According to rev-vdW-DF2, InAl3B2N6 (space group Cm) (fixed GaAl3B2N6 cell) has a mean nearest-neighbour distance of 1.642 Å and a mean In-site bond distance (CN = 4) of 2.114 Å.
At the PBEsol level, BaMnO3 (space group P6_3mc) shows a cell volume per atom of 13.4 Å3/atom. When BaMnO3 (P63/mmc) is measured, the volume is 13.54 Å³/atom (diffraction).
According to LDA, Ni4GeSi3 (space group Pm) (-0.75% [001] uniaxial strain) has a DOS near EF (about ±0.2 eV) of 0.259 states/eV per atom, a ΔE vs. the undeformed cell of 0.355 meV/atom and an axial stress under uniaxial loading (tensile positive) of -1.244 GPa.
According to PBEsol, RhNiAl2 (space group P4/mmm) (biaxially strained by -1.2% in the (001) plane) has a wavenumber of the lowest-lying optical phonon at the Brillouin zone centre (negative if imaginary) of 154.9 cm^-1.
At the r²SCAN level, ZrTi3O8 (space group P2) (+0.8% uniaxial strain along [001]) shows an a-axis length of 4.651 Å, a cell length b of 5.557 Å, a cell length c of 5.017 Å, a D_calc of 4.647 g cm⁻³, a mean nearest-neighbour distance of 1.893 Å and a smallest first-neighbour distance of oxygen of 1.863 Å.
According to PBE0, hexagonal ZnTe (space group P6_3mc) has a calculated lowest direct band-gap energy E_dir of 2.683 eV. Measurements on ZnTe (P63mc) find a band gap of 2.3 eV (nanostructure, micro-photoluminescence of single nanowires at room temperature).
According to MS2, TaNb2W3C5 (space group Cm) has a DOS near EF (about ±0.4 eV) of 0.383 states/eV per atom.
At the PBEsol level, Co6ZnGeC2 (space group P4/mmm) (biaxially strained by +0.8% in the (001) plane) (remark: doubtful) shows a DOS near EF (about ±0.2 eV) of 0.601 states/eV per atom.
At the PBE level, NbP (space group I41md) (-3% biaxial strain in the (001) plane) (remark: without LO-TO splitting) shows a maximum zone-center phonon frequency (no LO-TO splitting) of 396 cm^-1. As measured, unstrained NbP (non-centrosymmetric body-centred tetragonal (NbAs type), I41md) has a highest zone-centre phonon of 389.2 cm⁻¹ (single crystal, 300 K, polarized micro-Raman).
According to PET-OMat-S+D3(BJ) (machine-learned potential), Zn5SeTe4 (space group Imm2) has a ΔEf of -0.43 eV/atom.
At the BLYP+U level, SbFeO2F2 (space group C2/c) shows a net spin moment of 0.00 μB/atom.
At the PET-MAD-S 1.6 (machine-learned potential) level, InGa2Sb2As (space group Cm) shows a wavenumber of the lowest-lying optical phonon at the Brillouin zone centre (negative if imaginary) of 52.15 cm^-1.
At the r²SCAN level, PtOSe (space group P3m1) (remark: doubtful: the gap is so narrow that the bands may be crossed or inverted) shows a calculated bandgap energy of 0.12 eV.
According to LDA, Re3CuZn4 (space group Im-3m) has a DOS near EF (about ±0.4 eV) of 0.824 states/eV per atom.
According to r2SCAN+D3(BJ), Al2Ge4O11 (space group P-1) (-0.5% [010] uniaxial strain) has an electron effective mass of 0.44 m_0.
At the PBEsol level, Na6NBi (space group P-6m2) shows a wavenumber of the lowest-lying optical phonon at the Brillouin zone centre (negative if imaginary) of -136.6 cm^-1.
According to BLYP, ZrTiCo2P2 (space group P-4m2) has a wavenumber of the lowest-lying optical phonon at the Brillouin zone centre (negative if imaginary) of 150.1 cm^-1, an average high-frequency dielectric constant of 18.86 and a zero-frequency electronic refractive index (directional average) of 4.343.
According to MACE-MPA-0 (machine-learned potential), Cr3Ge (space group Pm-3m) (biaxially strained by -0.75% in the (111) plane) has a ΔE vs. the undeformed cell of 1.308 meV/atom and an average in-plane stress (σxx + σyy)/2 (tensile > 0) of -2.307 GPa.
At the r2SCAN0 level, LaSO (space group Cmce) (-0.75% [100] uniaxial strain) shows a calculated lowest direct band-gap energy E_dir of 4.127 eV.
According to rSCAN, a 2D sheet of InSe has a VBM depth below vacuum of 6.26 eV.
According to WC+SOC, WGe2 (space group I4/mmm) (under an applied pressure of 3 GPa) has a DOS near EF (about ±0.2 eV) of 0.278 states/eV per atom and an average electron speed at the Fermi level of 4.550 10⁵ m/s.
At the PBE level, CoPt2Ni (space group Cm) (-0.5% [100] uniaxial strain) shows a calculated bandgap energy of 0.00 eV.
According to EAM (force field), Ta2Mo2Co11Ni (space group Amm2) has a cell volume per atom of 12.1 Å3/atom.
According to LDA, SnPbSi6 (space group R3m) has a ΔEf of 0.21 eV/atom.